Simulation summary

PBEsol+DMFT run on Ni3Ga in Pm-3m finished: maximum PM-phase persistent d-shell moment = 0.166 μ_B, largest instantaneous d-shell magnetic moment = 1.012 μ_B, mass enhancement factor = 1.721
GW (G0W0 from r2SCAN) run on MgC₂ in C2/m, No. 12 finished: calculated minimum direct band gap = 5.479 eV
HSE06 hybrid DFT run on Ca₂ZnAl₃ in R3̄m, No. 166 (remark: doubtful: it includes the strain energy of another functional's geometry) finished: formation energy = -0.30 eV per atom
HSE06 hybrid DFT run on YAgZnAl₂ in I4mm, No. 107 finished: calculated energy band gap = 0.00 eV
r2SCAN meta-GGA run on Ca₄AsSe₂Cl in I4/mmm, No. 139 finished: formation energy = -2.14 eV per atom
r2SCAN meta-GGA run on In2BiS in R-3m (remark: doubtful: it relaxed to a cell whose proportions differ from the given one's by over 8%; without LO-TO splitting) finished: highest phonon wavenumber at q = 0 (without LO–TO splitting) = 132 cm⁻¹
SOGGA run on AgAlS₂ in R3m, No. 160 finished: V/N = 17.7 Å³ per atom; vs experiment: AgAlS2 (P3m1): volume 18.14 Å³/atom (diffraction)
HSE06 hybrid DFT run on SnTe in P6₃mc, No. 186 finished: calculated energy band gap = 0.00 eV; vs experiment: SnTe (NaCl type, Fm-3m): band gap 0.3 eV
MACE-MPA-0+D3(BJ) (machine-learned potential) run on Cs₂TlVSe₄ in I4̄2m, No. 121, ε = -2.25% along [110], all other strain components zero finished: strain energy Es = 1.284 meV/atom, stress along the uniaxial loading direction (positive for tension) = -0.554 GPa
DFT (PBEsol) run on BaMgOPo in P6₃mc, No. 186, (0001) biaxial strain, ε = +2% finished: strain energy Es = 5.399 meV/atom, average of the two in-plane principal stresses (tension taken as positive) = 1.620 GPa
MACE-MPA-0 (machine-learned potential) run on Ag2TiInO4 in C2/m (remark: not the ground state) finished: V/N = 14.0 Å³ per atom
SCAN+rVV10 run on InGaScAsS₃ in Cm, No. 8 finished: V/N = 25.8 Å³ per atom
HSE06 hybrid DFT run on NiCu in Pmmn, No. 59 (remark: doubtful) finished: V/N = 11.8 Å³ per atom
r2SCAN meta-GGA run on Heusler Zr₂TiAl (remark: doubtful) finished: formation energy = -0.25 eV per atom
MACE-MPA-0 (machine-learned potential) run on CaAg₂ in Imma, No. 74, (010) biaxial strain, ε = -1.5% finished: V/N = 23.5 Å³ per atom; vs experiment: unstrained CaAg2 (Imma): volume 23.05 Å³/atom (diffraction)
optB88-vdW run on In2GaAl2P5 in I-4m2 (remark: doubtful: it includes the strain energy of another functional's geometry) finished: formation energy = -0.44 eV per atom